DFT results

Within PET-OMat-S (machine-learned potential), the aluminum iron silicide AlFe₂Si (Fm3̄m) is found to have a bulk modulus B of 206 GPa. Within DFT (PBE), the titanium vanadium silicide TiVSi₄ (Amm2) ((010) in-plane biaxial strain of -1.2%) (remark: doubtful: the k-mesh, or the interpolation on it, may be too coarse) is found to have a density of states within about 0.2 eV of the Fermi energy of 0.508 states/eV per atom. Within DFT (PBEsol), the barium calcium tin oxide BaCaSn₂O₆ (P4/mmm) is found to have a calculated lowest direct bandgap of 1.306 eV. Within PET-OMAD-S (machine-learned potential), MgZnW2O8 (P2) (-1% uniaxial strain along [001]) is found to have an average volume per atom of 10.9 Å³/atom. hexagonal GeSb₄Te₇ (P3̄m1) ((0001) in-plane biaxial strain of -1%) was studied in rev-vdW-DF2 (remark: doubtful: the gap is so narrow that the bands may be crossed or inverted), where its calculated lowest direct bandgap equals 0.143 eV. the Ti-Cu-Al compound Ti₂CuAl₃ (Cm) ((010)-plane biaxial strain: +1.5%, cell clamped out of plane) was studied in MACE-MPA-0 (machine-learned potential), where its E_strain equals 5.442 meV/atom and its avg. in-plane stress (+ = tension) equals 3.658 GPa. Within hybrid DFT (HSE06), a sheet of ScGeSbTe₄ (remark: doubtful: the step to a band edge, which was taken from another method's bands, may not hold here) is found to have an ionization energy of 4.97 eV. Within DFT (PBEsol), fcc ScH₂ is found to have a ρ of 2.951 g/cm3, a mean nearest-neighbour (NN) spacing of 2.047 angstrom, a lattice parameter along the a axis of 4.728 angstrom and an average Sc-site bond length (8 nearest neighbors) of 2.047 angstrom. As measured, it has a density of 2.851 g/cm³ (X-ray) and a = 4.783 Å (fluorite type). Within DFT (PBE), the niobium vanadium carbide NbV₃C₄ (Pm3̄m) is found to have an average volume per atom of 9.7 Å³/atom. Ga₄TeSe₃ (P3m1) was studied in PET-OMAD-S+D3(BJ) (machine-learned potential), where its lowest optical phonon frequency at Γ (imaginary shown as negative) equals 24.22 1/cm. Within rev-vdW-DF2, CsCl-type TlI is found to have a calculated band gap Eg of 1.58 eV. Measurements on TlI (Cmcm) find a band gap of 2.79 eV. Within MACE-MPA-0 (machine-learned potential), In3Pb2 (C2/m) (remark: doubtful) is found to have a bulk modulus B of 35 GPa. Within DFT (PBEsol), K₂CaC₂O₆ (R3̄m) (remark: doubtful) is found to have a hole effective mass (harmonic mean over directions) of 2.166 m_0. Within DFT (PBEsol), the titanium tantalum aluminum carbide Ti₃Ta₃Al₂C₄ (P3m1) ((101̄0) in-plane biaxial strain of -1%) is found to have a density of states within about 0.4 eV of the Fermi energy of 0.298 states/eV per atom, an E_strain of 3.328 meV/atom and an avg. in-plane stress (+ = tension) of -4.447 GPa. GaAlBP₃ (C222₁) was studied in HSE06@PBE, where its calculated band gap Eg equals 1.90 eV. the yttrium aluminum nitride YAlN₂ (R3̄m) was studied in DFT (LDA) (remark: doubtful: the gap is so narrow that the bands may be inverted), where its hole effective mass (harmonic mean over directions) equals 0.392 m_0. the niobium molybdenum telluride NbMoTe₃ (P2₁/m) was studied in DFT (PBE), where its Te-site bond distance averaged over the first neighbor shell equals 2.834 angstrom. CdZnSSe (P3m1) was studied in DFT (r2SCAN), where its C33 equals 113.3 GPa, its C44 equals 18.11 GPa, its isotropic Poisson ratio (VRH) equals 0.343, its longitudinal wave velocity of the polycrystalline aggregate equals 4.290 km/s, its S-wave velocity of the polycrystalline material equals 2.099 km/s and its Debye temperature derived from elastic moduli equals 243.5 K. CuPt-ordered GaAlAs₂ (uniaxial [0001] strain of -2.25%) was studied in HSE03, where its calculated band gap Eg equals 1.47 eV. Within DFT (LDA), WMoS₂Se₂ (P6̄m2) ((0001) in-plane biaxial strain of -0.5%) is found to have a calculated band gap Eg of 0.69 eV. In experiments on WMoS2Se2 (alloy, P63/mmc), the optical gap is 1.74 eV (nanostructure, UV-Vis absorbance). Within PBE0, GeSi₂O₆ (C2) (+1.6% axial strain along [001] at fixed cross-section) is found to have a calculated band gap Eg of 7.22 eV. Within PBE+D3(BJ), ReSSe (P6̄m2) is found to have a formation energy per atom of -0.25 eV atom⁻¹. the manganese platinum silver germanide MnPtAgGe (F4̄3m) was studied in DFT (PBEsol), where its density of states within about 0.2 eV of the Fermi energy equals 0.368 states/eV per atom, its mean Fermi velocity ⟨vF⟩ equals 5.676 10⁵ m/s, its spin polarization near the Fermi level equals -1.43 % and its maximum atom-resolved spin moment equals 3.668 Bohr magnetons. the tungsten chromium nitride WCrN₂ (P3̄m1) was studied in DFT (LDA) (remark: doubtful), where its calculated band gap Eg equals 0.00 eV.